Simulation summary

Formula	Symmetry	System	Functional	Remark	Result	measured
TaW2Mo	C2/c	(001) surface, 9.0 Å film	DFT (PBEsol)	-	mean distance to the closest neighbouring atom 2.677 angstrom; film thickness (nucleus to nucleus) 6.796 angstrom; shortest interatomic distance 2.648 angstrom	-
Cd3ZnSe4	Pc	-	Stillinger-Weber (force field)	-	atomic volume 26 Å3/atom	-
CuPt-ordered Ga2PAs(11-20) surface	-	6.0 Å thick layer	HSE06@PBE	-	ionization potential (IP) 5.6 eV	-
InSbTe3	-	substitutional lead on the antimony site in a sheet, 25% Pb substitution	DFT (PBEsol)	-	out-of-plane distance between the outermost atoms 7.201 angstrom; mean dopant-site bond length (CN = 6) 3.129 angstrom; areal strain based on area per atom -0.905 %	-
4H-tin(IV) sulfide	-	free-standing 2D crystal, number of layers: 3	PBE+D3(BJ)	-	ionization potential (IP) 6.6 eV	SnS2 (P-3m1): ionisation energy 6.44 eV (single crystal, 300 K, slight surface contamination, possible band bending, XPS)
BaCa2NSb	P4/mmm	substitutional oxygen on the nitrogen site, 12.5% O substitution	DFT (PBE)	-	lattice parameter along the a axis 4.976 angstrom; unit cell dimension c 5.455 angstrom; mean dopant-site bond length (CN = 6) 2.616 angstrom; volume change per atom -0.181 %	-
CsRbPtI6	F-43m	-	LAK	-	ΔEf -1.1 eV atom⁻¹	-
TiNbGe4(110) surface	F222	6.5 Å thick layer	DFT (r2SCAN)	-	average DOS within approximately ±0.2 eV of the Fermi level 0.456 states/eV per atom	-
Sn3SSe5	R3	sheet, 2 layers	PBE+D3(BJ)	-	calculated direct band gap 0.871 eV	bulk Sn3SSe5 (alloy, P-3m1): optical gap 1.41 eV (300 K, piezoreflectance)
Ni2In3	P-3m1	substitutional cadmium on the indium site (6-fold site), 1/18 substitution	DFT (r2SCAN)	-	average DOS within approximately ±0.4 eV of the Fermi level 0.358 states/eV per atom	-
rutile molybdenum(IV) oxide(001) surface	P42/mnm	6.4 Å thick layer	DFT (PBE)	doubtful: a missing or small moment may come from starting with too little spin, or none	specific surface energy 1.0 J m⁻²	-
Ta2NbSi6	C222	(001) surface, 13.1 Å film	rev-vdW-DF2	doubtful: it includes the strain energy of another functional's geometry	specific surface energy 2.7 J m⁻²	-
Cd3Se2Te(10-10) surface	P63mc	3.8 Å thick layer	DFT (PBEsol)	-	ionization potential (IP) 5.3 eV	-
NbWS4	P-6m2	Br substituting for S (next to 3 W), 1 in 16	TPSS	-	average DOS within approximately ±0.4 eV of the Fermi level 0.350 states/eV per atom	-
WMoSi4(100) surface	C2/m	11.8 Å thick layer	DFT (PBEsol)	-	electron work function 4.5 eV	-
Ru2ZnGe(110) surface	P4/mmm	6.3 Å thick layer	DFT (r2SCAN)	-	specific surface energy 1.7 J m⁻²	-
thallous iodide(001) surface	Fm-3m	7.1 Å thick layer	SCAN	-	ionization potential (IP) 5.7 eV	TlI (Cmcm): ionisation energy 5.6 eV (p-type)
InGaSeTe	C2	-	HSE06@PBE	-	calculated direct band gap 0.888 eV	-
Ga3Al2As4Sb	R3m	neutral aluminum monovacancy (next to 4 As), 30 atoms per supercell	DFT (PBEsol)	-	average outward relaxation of the first-neighbor shell around the defect -0.225 angstrom; maximum host-atom displacement 0.316 angstrom	-
SnSi4C5	P3m1	substitutional arsenic on the carbon site (site 1 of 5), 1/20 substitution	DFT (PBEsol)	doubtful	ΔE_sub 2.1 eV	-
Li2ZnGe2O6	P2	-	rigid-ion Morse (force field)	-	atomic volume 15 Å3/atom	-
orthorhombic TaNi3(100) surface	-	8.5 Å thick layer	DFT (r2SCAN)	-	average DOS within approximately ±0.2 eV of the Fermi level 0.679 states/eV per atom	-
HfTiGeSi3(100) surface	C2	4.3 Å thick layer	DFT (r2SCAN)	-	electron work function 4.3 eV	-
Ni6Al5In4	R3	-	DFT (r2SCAN)	-	average DOS within approximately ±0.4 eV of the Fermi level 0.296 states/eV per atom	-
Na4ZrCO6	C2	(100) surface, 4.7 Å film	DFT (PBE)	-	specific surface energy 0.5 J m⁻²	-
stannous oxide	Pmn21	free-standing 2D crystal, number of layers: 2	DFT-LDA	-	electron affinity χ 3.5 eV	SnO (P4/nmm): electron affinity 3.8 eV (printed film about 4 nm thick, UPS)
SnPBr	Cm	-	rev-vdW-DF2	-	CBM effective mass 0.31 m0	-
TiTaMo2Si8	C222	-	DFT (r2SCAN)	-	lattice parameter along the a axis 8.349 angstrom; unit cell dimension b 8.539 angstrom; unit cell dimension c 4.667 angstrom	-
RuRh(11-20) surface	P-6m2	6.7 Å thick layer	DFT (PBEsol)	-	mean distance to the closest neighbouring atom 2.569 angstrom; film thickness (nucleus to nucleus) 5.224 angstrom; shortest interatomic distance 2.524 angstrom	-
NiCuZn2(110) surface	P4/mmm	3.8 Å thick layer	DFT (PBE)	-	electron work function 4.3 eV	-
CSi3(11-20) surface	R3m	4.9 Å thick layer	Tersoff (force field)	-	specific surface energy 1.1 J m⁻²	-
TiTaSi4(110) surface	F222	6.2 Å thick layer	DFT-LDA	doubtful: it includes the strain energy of another functional's geometry	specific surface energy 2.9 J m⁻²	-